Calculations on KCo2S2 in I4/mmm with HSEsol yield a volume of 18.6 Å³ per atom.
Calculations on Ti5FeSn2O in Cm with SevenNet-0 (machine-learned potential) yield a volume of 15.7 Å³ per atom.
In experiments on unstrained TeSeO4 (P1), the volume is 15.14 Å³/atom (diffraction). Calculations on TeSeO4 in Ima2 (-1.5% isotropic strain within the (100) plane) with r2SCAN yield a volume of 15.2 Å³ per atom.
With PET-MAD-S 1.6 (machine-learned potential), we obtain for CuAg3Hg2Si2S8 in P1 (at 1 GPa) a volume of 21.2 Å³ per atom.
Measurements on LaAlO3 (Pm-3m) find a volume of 11.11 Å³/atom (diffraction). With PBEsol, we obtain for LaAlO3 in Imma a volume of 10.8 Å³ per atom.
With optB86b-vdW, we obtain for Sr2TiRuO6 in Fm-3m a volume of 12.1 Å³ per atom.
Calculations on Ga2B2N3As in Imm2 with rev-vdW-DF2 yield a volume of 11.9 Å³ per atom.
Calculations on ordered Sn0.25Ge0.75O2 in C2/m (+2% [100] uniaxial strain) with r2SCAN yield a volume of 10.1 Å³ per atom.
With r2SCAN, we obtain for ordered Ta0.5Nb0.5WCo4 in P3m1 (-3% [1-100] uniaxial strain) a volume of 11.9 Å³ per atom.
With HSE06, we obtain for Ba2SrGaO in P4/mmm a volume of 30.6 Å³ per atom.
Calculations on Co2Ni3PtGe6 in Pm with PBEsol yield a volume of 13.1 Å³ per atom.
When unstrained TaB2 (P6/mmm) is measured, the volume is 8.90 Å³/atom (diffraction). With r2SCAN, we obtain for AlB2-type TaB2 (+1.2% [11-20] uniaxial strain) a volume of 9.2 Å³ per atom.